Simulation summary

[EAM (force field)] AuPd (R-3m), biaxially strained by +1.2% in the (10-10) plane: atomic volume = 16.0 Å3/atom
[LDA] HfSSe (P3m1): atomic volume = 22.0 Å3/atom
[PET-OMAD-S (machine-learned potential)] LaScBiAlO6 (R3), -1.2% uniaxial strain along [1-100]: atomic volume = 13.0 Å3/atom
[GFN1-xTB (tight binding)] RuCo2NiSi8 (R3m): atomic volume = 14.6 Å3/atom
[CHGNet 0.3.0 (machine-learned potential)] Heusler Co2FeIn (Fm-3m): atomic volume = 13.4 Å3/atom [expt.: volume = 11.67 Å³/atom (diffraction)]
[r²SCAN] ordered Ta0.5Nb0.5As (Imm2): atomic volume = 17.5 Å3/atom
[AM05] AlCl3 (R-3c): atomic volume = 20.5 Å3/atom [expt.: AlCl3 (C2/m): volume = 22.09 Å³/atom (diffraction)]
[GGA-PBEsol] MgZn5O6 (R3), -2% biaxial strain in the (0001) plane: atomic volume = 11.6 Å3/atom
[GGA-PBE] bixbyite Al2O3 (Ia-3): atomic volume = 9.0 Å3/atom [expt.: Al2O3 (R-3c): volume = 8.50 Å³/atom (diffraction)]
[GGA-PBEsol] HfTiN2 (P-6m2), -3% biaxial strain in the (11-20) plane: atomic volume = 9.9 Å3/atom
[GGA-PBEsol] TiN (P63/mmc): atomic volume = 10.9 Å3/atom [expt.: TiN (Fm-3m): volume = 9.51 Å³/atom (diffraction)]
[GGA-PBE] Li4CSe6O (P31m): atomic volume = 18.7 Å3/atom
[PBE+D3(BJ)] trigonal Se (P3221), uniaxially strained by -1% along [0001]: atomic volume = 24.2 Å3/atom [expt.: unstrained Se (P3121): volume = 26.10 Å³/atom (diffraction)]
[GGA-PBEsol] ordered Sn0.5Si0.5 (P21): atomic volume = 22.9 Å3/atom
[GGA-PBE] MoReO6 (P4/mmm): atomic volume = 13.6 Å3/atom
[PET-MAD-S 1.6 (machine-learned potential)] CdI2-type RhTe2, biaxially strained by -2.4% in the (0001) plane: atomic volume = 24.4 Å3/atom [expt.: unstrained RhTe2 (Pa-3): volume = 22.27 Å³/atom (diffraction)]
[PET-OMat-S (machine-learned potential)] Ge2N2O (Cmc21), biaxially strained by +0.8% in the (001) plane: atomic volume = 14.5 Å3/atom [expt.: unstrained Ge2N2O (Cmc21): volume = 13.68 Å³/atom (diffraction)]
[GGA-PBEsol] CoAlRuTa (Pmmm): atomic volume = 13.6 Å3/atom
[LDA] Bi3SbTe6 (R3m), biaxially strained by -1% in the (0001) plane: atomic volume = 32.4 Å3/atom
[SevenNet-0 (machine-learned potential)] Bi2MnNbBa (I-4m2): atomic volume = 28.7 Å3/atom
[GGA-PBEsol] NbP (P63/mmc): atomic volume = 15.8 Å3/atom
[r²SCAN] Zn8CdMgSe10 (P3m1): atomic volume = 23.7 Å3/atom
[GGA-PBE] ordered Sn0.125Ge0.625Si0.25 (R3m): atomic volume = 24.4 Å3/atom
[LDA] ordered Sn0.25Si0.25Ge0.5 (R3m): atomic volume = 23.8 Å3/atom
[MACE-MPA-0+D3(BJ) (machine-learned potential)] SiO2 (I41/amd): atomic volume = 8.8 Å3/atom [expt.: SiO2 (P3221): volume = 13.03 Å³/atom (diffraction)]
[PET-OMat-S (machine-learned potential)] InScYN3 (P3m1), biaxially strained by +1.6% in the (10-10) plane: atomic volume = 13.4 Å3/atom
[PET-OMat-S (machine-learned potential)] Ba2RuTaO6 (Fm-3m), +1% uniaxial strain along [001]: atomic volume = 13.7 Å3/atom
[MACE-MPA-0 (machine-learned potential)] Al3Ga2BN6 (P3m1): atomic volume = 10.2 Å3/atom
[MACE-MPA-0 (machine-learned potential)] TiZrN2O (Cm): atomic volume = 11.4 Å3/atom
[GGA-PBE] Ga11Ni6La5 (Cmmm): atomic volume = 18.6 Å3/atom
[GGA-PBEsol] GeTeO4 (Cmmm): atomic volume = 11.9 Å3/atom
[GGA-PBEsol] La2Mn2O3Se2 (I4/mmm), spins ferromagnetic: atomic volume = 16.9 Å3/atom